monoclinic Ru2NbTa3 (space group C2/m) by HISS → calculated Eg 0.00 eV
BaSrTi2Sn4O12 (space group I4mm), -2% biaxial strain in the (001) plane by MVS → calculated Eg 1.02 eV
C9H11NO3 (space group P1), at 1 GPa by GW (G0W0 from r2SCAN) → calculated Eg 5.83 eV
L12 Pt3In (space group Pm-3m), +1.6% uniaxial strain along [110] by PBEsol → calculated Eg 0.00 eV; vs observed: unstrained Pt3In (Cu3Au type, Pm-3m): band gap = 0 eV (a metal, no gap)
scheelite-type VLuO4 by HSE06 → calculated Eg 4.13 eV; vs observed: VLuO4 (I41/amd): band gap = 3.8 eV (single crystal)
Se (space group R-3m) by HSE06+D3(BJ) → calculated Eg 0.00 eV; vs observed: Se (hexagonal, P3121): band gap = 1.74 eV (300 K)
Ag2MoBr6 (space group R-3), +1% uniaxial strain along [11-20], other dimensions held by PBEsol+DMFT → calculated Eg 0.00 eV
Tl2Ga2Se3S (space group Fmm2) by HSE06 → calculated Eg 1.09 eV
monoclinic SnNiSe3 (space group C2/m) by v2-sregTM → calculated Eg 0.48 eV
trigonal CrHf3Se8 (space group P-3m1) by r2SCAN+rVV10 → calculated Eg 0.00 eV
rhombohedral YbLiTe2 (space group R-3m) by MS2 (remark: 4f levels left out) → calculated Eg 1.14 eV
C10H18Br2N4S2Sn (space group P-1), at 0.5 GPa by HSE06+D3(BJ) → calculated Eg 4.55 eV
hexagonal VB2, biaxially strained by -1.6% in the (0001) plane by r²SCAN → calculated Eg 0.00 eV; vs observed: unstrained VB2 (P6/mmm): band gap = 0 eV (a metal, no gap)
trigonal In3CuAg8 (space group P3m1) by optB88-vdW → calculated Eg 0.00 eV
tetragonal In2Ni3AgZr2 (space group P-4m2), +1.5% uniaxial strain parallel to [001] by HSE06 → calculated Eg 0.00 eV
InBr3, two-dimensional crystal by HSE06 → calculated Eg 4.23 eV
tetragonal Ti2SrBaO6 (space group P4/mmm) by r2SCAN+rVV10 → calculated Eg 2.19 eV; vs observed: Ti2SrBaO6 (alloy, Pm-3m): band gap = 3.46 eV (film, optical absorption edge)
orthorhombic ZnCa3O4 (space group Amm2) by DD-r2SCANH → calculated Eg 5.00 eV
WIrO4 (space group Cmmm), +0.5% biaxial strain in the (100) plane by r²SCAN → calculated Eg 0.00 eV
Al3B5N8 (space group P-6m2) by HSE06 → calculated Eg 3.65 eV
tetragonal CoCuLaP2 (space group I-4m2) by HSE06 → calculated Eg 0.00 eV
Mn3FePt4 (space group P4/mmm), on the lattice of Mn3FeCo4 by HSE06 → calculated Eg 0.00 eV
monoclinic Co2Ir3W (space group C2/m), -2.25% [001] uniaxial strain, lateral dimensions fixed by PBEsol → calculated Eg 0.00 eV
tetragonal ZnSr3 (space group P4/mmm), biaxially strained by +2% in the (001) plane by vdW-DF2 → calculated Eg 0.00 eV
cubic P (space group Pa-3), 1.5 GPa by HSE06+D3(BJ) → calculated Eg 0.00 eV; vs observed: P (orthorhombic layered black phosphorus, Cmce) at ambient pressure: band gap = 0.3 eV (electrical measurements)
cubic TlRhVLi (space group F-43m), in the unit cell of LiTaRhTl by HSE06 → calculated Eg 0.90 eV
SiCl2F3I (space group Cmce), at 1 GPa by LDA → calculated Eg 1.96 eV
4H-Ag (space group P6_3/mmc), +2% uniaxial strain parallel to [11-20] by PBEsol+SOC → calculated Eg 0.00 eV; vs observed: unstrained Ag (Fm-3m): band gap = 0 eV (a metal, no gap)
NiPt3Si8 (space group Pm-3m), +1.2% biaxial strain in the (110) plane by r²SCAN → calculated Eg 0.00 eV
hexagonal Sn2Cr (space group P6_222) by HSE06 → calculated Eg 0.00 eV
rhombohedral PbCaLi2Cl6 (space group R3), +3% uniaxial strain parallel to [0001] by r²SCAN → calculated Eg 4.63 eV
GaB3N2P2, two-dimensional crystal, -1% in-plane uniaxial strain perpendicular to the shortest lattice vector by HSE06 → calculated Eg 2.60 eV